Computed values

Within MACE-MPA-0 (machine-learned potential), trigonal NiCoFe2 (space group P3m1, #156) is found to have an E_form of 0.05 eV atom⁻¹.
Within PBEsol, orthorhombic ordered Ga0.8Al0.2As (space group Imm2, #44) is found to have an E_form of -0.33 eV atom⁻¹.
Within PBE, tetragonal Ga3Zr (space group I4/mmm, #139) is found to have an average volume per atom of 17.6 Å^3/atom. Experiment gives Ga3Zr (I4/mmm) a volume of 17.21 Å³/atom (diffraction).
Within CHGNet 0.3.0 (machine-learned potential), tetragonal PbNaKN2 (space group P-4m2, #115) (uniaxially strained by +0.75% along [110]) is found to have a strain-induced change in total energy of 0.446 meV atom⁻¹ and a uniaxial tensile stress (negative in compression) of 0.624 GPa.
WReS3Te (space group P3m1) was studied in r2SCAN+rVV10, where its net magnetic moment μ equals 0.12 μ_B/atom.
Within PBE0@PBE, rhombohedral LuRbAsI (space group R3m, #160) (at a pressure of 2 GPa) is found to have a calculated minimum direct band gap of 3.363 eV.
Within PET-MAD-S 1.6+D3(BJ) (machine-learned potential), gray selenium (Se) (biaxially strained by +1.6% in the (0001) plane) (remark: doubtful: it relaxed to a cell whose proportions differ from the given one's by over 8%) is found to have a strain-induced change in total energy of 0.791 meV atom⁻¹ and a mean biaxial stress (tension positive) of 0.251 GPa.
Within TPSS, TaNbC2 (space group P4/mmm) (+0.75% uniaxial strain along [110]) is found to have a near-Fermi-level density of states (DOS, window half-width ≈ 0.2 eV) of 0.336 states/eV per atom, an average vF of 8.602 10⁵ m/s, a strain-induced change in total energy of 0.997 meV atom⁻¹ and a uniaxial tensile stress (negative in compression) of 4.253 GPa.
Within optB88-vdW, ScNbPTe2 (space group R3m) is found to have an E_form of -0.94 eV atom⁻¹.
Within PBE+D3(BJ), MoSSe (space group P-6m2) (-1% uniaxial strain along [0001]) is found to have an average volume per atom of 18.2 Å^3/atom.
Within r2SCAN, Pt3Cd (space group Pm-3m) (on the lattice of Pt3Zn) is found to have a near-Fermi-level density of states (DOS, window half-width ≈ 0.2 eV) of 0.850 states/eV per atom.
Within r2SCAN, a sheet of TaHfS2Te2 (isotropic in-plane strain of +1%) is found to have a near-Fermi-level density of states (DOS, window half-width ≈ 0.2 eV) of 0.468 states/eV per atom, a strain-induced change in total energy of 1.779 meV atom⁻¹ and a mean in-plane stress (σxx + σyy)/2 (negative in compression) of 0.848 N/m.
Within PBE, Ge7C (space group P3m1) (remark: doubtful: it includes the strain energy of another functional's geometry) is found to have an E_form of 0.37 eV atom⁻¹.
Within PBEsol, trigonal AlIn2P3 (space group P3m1, #156) (remark: doubtful) is found to have a static εr of 12.7.
monoclinic AlTi4N5 (space group C2/m, #12) was studied in PBE, where its average volume per atom equals 9.4 Å^3/atom.
Within PBE0, TiO2 (space group P42/nmc) (on the lattice of ZrO2) is found to have a calculated bandgap of 3.87 eV. When unstrained TiO2 (phase not stated) is measured, the band gap is 3.0 eV (bulk).
Within LDA, Lu4IrAuAg2 (space group R-3m) is found to have a near-Fermi-level density of states (DOS, window half-width ≈ 0.2 eV) of 0.568 states/eV per atom.
tetragonal potassium niobate (space group P4mm, #99) (uniaxially strained by -1.5% along [110]) was studied in r2SCAN+D3(BJ)-ATM, where its strain-induced change in total energy equals 2.424 meV atom⁻¹ and its uniaxial tensile stress (negative in compression) equals -4.011 GPa.
rhombohedral RuZrN2 (space group R-3m, #166) ([0001]–[1-100] shear strain: +1.2%) was studied in BLYP, where its frequency of the lowest Γ-point optical mode (negative values denote imaginary frequencies) equals -33.74 cm⁻¹.
trigonal WTaS2Se2 (space group P3m1, #156) (biaxially strained by +0.75% in the (0001) plane) was studied in r2SCAN+rVV10, where its a-axis lattice constant equals 3.336 Å, its c-axis lattice parameter equals 12.68 Å, its volumetric mass density equals 7.975 g/cm³, its mean distance to the closest neighbouring atom equals 2.485 Å, its shortest W–X distance (X in the first shell) equals 2.436 Å and its longest W–neighbour distance in the first coordination sphere equals 2.546 Å.
thortveitite-type yttrium disilicate (biaxially strained by +0.8% in the (100) plane) was studied in PBE, where its hole effective mass mh* harmonically averaged over directions equals 2.916 m0, its strain-induced change in total energy equals 0.890 meV atom⁻¹ and its mean biaxial stress (tension positive) equals 1.547 GPa.
Within PBE+D3(BJ), hexagonal ordered W0.5Mo0.5Se2 (space group P-6m2, #187) (biaxially strained by +1.5% in the (0001) plane, cell otherwise fixed) is found to have a mean distance to the closest neighbouring atom of 2.542 Å, a shortest Se–X distance (X in the first shell) of 2.539 Å and a longest Se–neighbour distance in the first coordination sphere of 2.546 Å.
cubic Ti2CaBaO6 (space group Fm-3m, #225) (lattice parameters set to BaSrTi2O6 values) was studied in HSE06, where its calculated bandgap equals 3.16 eV.
orthorhombic sodium iron trifluoride (space group Cmcm, #63) (ferromagnetic (110) planes stacked antiferromagnetically) was studied in PBE, where its calculated bandgap equals 0.28 eV.
Ga5As4Sb (space group R3m) was studied in PET-OMat-S (machine-learned potential), where its average volume per atom equals 25.0 Å^3/atom.
Within PBEsol, cubic ordered Zr0.75Ti0.25N (space group Pm-3m, #221) is found to have a K0 of 272 GPa.
trigonal CuAgCo (space group P3m1, #156) was studied in PET-OMat-S (machine-learned potential), where its K0 equals 129 GPa.
Within LDA, Bi2SbTe3 (space group P-3m1) (-1.6% biaxial strain in the (0001) plane) is found to have a near-Fermi-level density of states (DOS, window half-width ≈ 0.2 eV) of 0.718 states/eV per atom.
monoclinic Al2GaIn3N6 (space group Cm, #8) was studied in PBEsol, where its hole effective mass mh* harmonically averaged over directions equals 0.340 m0.
Within PBEsol, orthorhombic CaSr2F6 (space group Immm, #71) (biaxially strained by +3.6% in the (001) plane) is found to have a static εr of 9.8.
Within r2SCAN, orthorhombic WSnS4 (space group Imma, #74) is found to have a near-Fermi-level density of states (DOS, window half-width ≈ 0.4 eV) of 0.353 states/eV per atom.
A sheet of AsSbSeTe2 was studied in HSE03, where its calculated minimum direct band gap equals 1.088 eV.